Q: What does MACE-MPA-0+D3(BJ) (machine-learned potential) give for cubic ordered InSb0.75P0.25 [P-43m, cubic] (uniaxial strain ε = -1.5% along [110])?
A: The mean atomic volume is 32.1 Å³/atom.

Q: What does PBE give for orthorhombic NiGe [Pnma] (-1% uniaxial strain along [010])?
A: The a-axis lattice constant is 5.424 angstrom, the lattice parameter b is 3.446 angstrom, the lattice constant c is 5.866 angstrom, the density ρ is 7.956 g/cm³, the ⟨dNN⟩ is 2.355 angstrom and the distance from nickel to the closest atom in its first coordination shell is 2.355 angstrom.
As measured, NiGe (Pnma) has a = 5.381, b = 3.428, c = 5.811 Å (on the paper's own axes).

Task: estimate the r2SCAN+D3(BJ) result for WMoS2Se2 [P-3m1] (+1% uniaxial strain along [1-100]).
Answer: a-axis lattice constant 3.256 angstrom, lattice constant c 25.38 angstrom, density ρ 7.197 g/cm³, ⟨dNN⟩ 2.447 angstrom, distance from molybdenum to the closest atom in its first coordination shell 2.408 angstrom and largest Mo–ligand distance in the first coordination shell 2.527 angstrom

Q: What does MACE-MPA-0 (machine-learned potential) give for rhombohedral CdZnAsBr [R3m, rhombohedral]?
A: The E_form is -0.33 eV per atom.

Q: What does PBEsol give for tetragonal titanium aluminide [I41/amd, tetragonal]?
A: The electronic DOS in a window of about ±0.2 eV centered on the Fermi energy is 0.559 states/eV per atom and the average Fermi velocity is 3.075 10⁵ m/s.

Task: estimate the SevenNet-l3i5 (machine-learned potential) result for monoclinic titanium orthosilicate [P2, monoclinic].
Answer: mean atomic volume 17.0 Å³/atom

Q: What does PBE give for orthorhombic NbW2 [Fmmm, orthorhombic] (+2.4% biaxial strain parallel to (001), zero out-of-plane strain)?
A: The electronic DOS in a window of about ±0.2 eV centered on the Fermi energy is 0.488 states/eV per atom, the average Fermi velocity is 7.201 10⁵ m/s, the E(ε) − E(0) is 31.60 meV/atom and the mean biaxial stress (tension positive) is 12.17 GPa.

Task: estimate the r2SCAN result for cubic dicopper oxide [Pn-3m, cubic].
Answer: bulk modulus B 130 GPa
When it is measured, the bulk modulus is 110 GPa (cuprite, low-temperature limit).